Simulation summary

We ran DFT-LDA on orthorhombic Mg3Hg3Zn2Se8 (Cmm2) and found that its volume per atom is 25.7 Å^3/atom. When WC-type WN (+2% biaxial strain in the (0001) plane) is calculated with GGA-PBE, the perpendicular strain ε⊥ along the (0001) normal is -1.537 %. We ran DFT-LDA on trigonal ScGe2SbTe5 (P3m1) (+0.75% shear strain between [11-20] and [0001]) and found that its average electron effective mass is 0.38 m_e. We ran DFT-LDA on orthorhombic In2GaAs3 (Imm2) (remark: doubtful) and found that its G_Hill is 31.59 GPa, its Young's modulus E in the Hill approximation is 81.38 GPa, its ν_VRH is 0.288, its empirically estimated Vickers hardness is 4.770 GPa, its longitudinal wave speed cL in a polycrystal is 4.327 km s⁻¹ and its transverse sound velocity vt of the polycrystalline aggregate is 2.361 km s⁻¹. When orthorhombic W3MoO12 (Pmm2) (+2.4% uniaxial strain along [010]) is calculated with GGA-PBE, the volume per atom is 14.5 Å^3/atom. When WSSe (R3m) (at 3 GPa) is calculated with PBE+D3(BJ), the computed electronic band gap is 0.68 eV. When WSSe (R3m) is measured, the optical gap is 1.84 eV (film, 1 layer, photoluminescence band centre). When hexagonal MoRu (P-6m2) (+2.4% biaxial strain in the (0001) plane, other dimensions held) is calculated with GGA-PBEsol, the mean NN distance is 2.732 Å, the minimum first-shell distance around Ru is 2.732 Å and the largest Ru–ligand distance in the first coordination shell is 2.805 Å. We ran r²SCAN on HfCo2NiSi4 (Pm) (on the lattice of HfCo2PdSi4) and found that its computed electronic band gap is 0.00 eV.